Q: What does PBE give for Cd6S5Se (space group P3m1)?
A: The volume is 26 Å³/atom.

Q: What does PBEsol give for AlBrPRb (space group Cc) (+0.5% biaxial strain in the (100) plane)?
A: The volume is 31 Å³/atom.

Q: What does PBEsol give for GdZnTl (space group P63/mmc)?
A: The volume is 23 Å³/atom.

Task: estimate the PBE result for Cu12Sn2SiGe (space group Fmm2) (-3% biaxial strain in the (010) plane).
Answer: volume 13 Å³/atom

Q: What does PBE give for Ge2Pt (space group Pnnm)?
A: The volume is 19 Å³/atom.
As measured, Ge2Pt (Pnnm) has a volume of 17.39 Å³/atom (diffraction).

Task: estimate the PET-OMat-S+D3(BJ) (machine-learned potential) result for Ga2AlPAs2 (space group Imm2) (+1.2% uniaxial strain along [001]).
Answer: volume 22 Å³/atom

Q: What does PBE give for wurtzite ClCu?
A: The volume is 20 Å³/atom.
Measurements on ClCu (P63mc) find a volume of 21.25 Å³/atom (diffraction).

Q: What does MACE-MPA-0+D3(BJ) (machine-learned potential) give for ordered In0.5Al0.5Sb (space group P-4m2)?
A: The volume is 32 Å³/atom.

Q: What does PBE give for ordered Sn0.25Si0.75 (space group Pmma) (+3% uniaxial strain along [010])?
A: The volume is 24 Å³/atom.

Q: What does PBE give for N2WZr (space group P4/mmm)?
A: The volume is 11 Å³/atom.

Q: What does PBEsol give for HfMn2O9Sr3 (space group P4mm) (-2.25% biaxial strain in the (001) plane)?
A: The volume is 12 Å³/atom.

Task: estimate the PET-MAD-S 1.6 (machine-learned potential) result for As2CsF12Tl (space group P-1).
Answer: volume 16 Å³/atom